La3Ga5SnO14 (P321)
functional: r2SCANh
calculated bandgap energy: 4.97 eV
experiment: band gap = 4.6 eV (UV-vis absorption edge)

Co2La2Si (R-3m), neutral vacant La site, 35-atom cell
functional: HSE06
average DOS within approximately ±0.4 eV of the Fermi level: 0.760 states/eV per atom

Ga4NP3 (Cm), S-on-P substitution (site 6 of 6), 1 in 12
functional: r²SCAN
lattice parameter a: 12.21 angstrom
cell parameter along the b axis: 3.726 angstrom
cell parameter along the c axis: 12.73 angstrom
doped-site bond distance d_avg, averaged over the 4 nearest neighbours: 2.430 angstrom
ΔV_atom/V_atom: 0.628 %

Ag2CaTeSe4 (Imma)
functional: PET-OMAD-S (machine-learned potential)
average volume per atom: 22.8 Å^3/atom

ZnGaBi (F-43m), neutral Ga vacancy, 24-atom cell, from the pure elements
functional: r2SCAN+SOC
remark: doubtful
energy of formation: -0.21 eV

Sr8Sb5S (I-4)
functional: HSE06
average DOS within approximately ±0.4 eV of the Fermi level: 0.466 states/eV per atom

AlAu3Pd (C2/m), neutral Pd antisite on the Au site (next to 4 Al, 8 Au and 1 Pd), 30-atom cell, from the pure elements
functional: r2SCAN+SOC
remark: doubtful: it includes the strain energy of another functional's geometry
energy of formation: -0.71 eV

Cd4HgS3Se2 (Cm), Cu substituting for Cd (next to 4 Se), 1 in 12
functional: PBEsol
remark: doubtful: the moment doesn't fit the electron count, so bands are partly filled on this k-mesh
net spin magnetic moment per cell: 0.560 μ_B
highest spin moment of any atom: 0.139 μ_B

SnTi2 (P6_3/mmc), Er-on-Sn substitution, 16.7% Er
functional: r²SCAN
remark: doubtful: the cells may be in different spin or electronic states, so their differences needn't come from the stated change
average DOS within approximately ±0.4 eV of the Fermi level: 0.854 states/eV per atom

Au5Ba (P6/mmm), (10-10)-oriented surface, 8.0 Å film
functional: r2SCAN+rVV10
average DOS within approximately ±0.2 eV of the Fermi level: 0.608 states/eV per atom

Zn3Cd4Se2Te5 (R3m)
functional: PBE0
calculated largest energy gap near the Fermi level: 1.804 eV
calculated E_gap (HOMO-LUMO): 1.804 eV

Sc7Ga3N2 (Cmmm), neutral Sc vacancy (site 1 of 4), 24-atom cell
functional: r2SCAN+SOC
average DOS within approximately ±0.4 eV of the Fermi level: 0.489 states/eV per atom

SnAuSb (F-43m)
functional: HSE06
remark: doubtful
average DOS within approximately ±0.4 eV of the Fermi level: 0.419 states/eV per atom

Ti4SiBi2 (I4/mcm), (101)-oriented surface, 11.1 Å film
functional: PBEsol
average DOS within approximately ±0.2 eV of the Fermi level: 1.096 states/eV per atom

Ta2HfC2 (Immm), (010)-oriented surface, 6.5 Å film
functional: vdW-DF3-opt1
calculated bandgap energy: 0.00 eV

Al4GaInSb6 (Pm), neutral Ga antisite on the Sb site (site 4 of 6), 48-atom cell, from the pure elements
functional: SevenNet-l3i5 (machine-learned potential)
energy of formation: 1.05 eV

RhIrP4 (Pc)
functional: v2-sregTM
strong-absorption onset (α = 10 μm⁻¹): 1.570 eV
optical reflectance for 589 nm light: 45.56 %
RI at 589 nm: 4.910
extinction coefficient at 589 nm: 1.071
RI at 193 nm: 1.962
extinction coefficient at 193 nm: 2.455

BiKS2 (P-3m1), neutral vacant Bi site, 36-atom cell
functional: HSE06
remark: doubtful
net spin magnetic moment per cell: 3 μ_B

GaBiO3 (R-3), (11-20)-oriented surface, 5.2 Å film
functional: PBEsol
surface energy: 0.37 J m⁻²

Ag2Ca (Imma)
functional: r²SCAN
lattice parameter a: 4.660 angstrom
cell parameter along the b axis: 7.297 angstrom
cell parameter along the c axis: 8.136 angstrom
experiment: a = 4.68, b = 7.26, c = 8.14 Å (diffraction, on the paper's own axes)

ZrCoSi (Pnma)
functional: r²SCAN
average volume per atom: 14.6 Å^3/atom

Al3NiSc3Si2 (P-62m), (10-10)-oriented surface, 17.0 Å film
functional: LDA
workfunction: 3.57 eV

Sn2Rh3Ca (P6mm), neutral vacant Ca site, 36-atom cell
functional: PBEsol
average DOS within approximately ±0.4 eV of the Fermi level: 0.575 states/eV per atom

Lu2La2Te2SeS (P2/m)
functional: AM05
remark: doubtful: it includes the strain energy of another functional's geometry
enthalpy of mixing ΔH_mix from the P2/m end members La4Te2SeS and Lu4Te2SeS: 73.12 meV/atom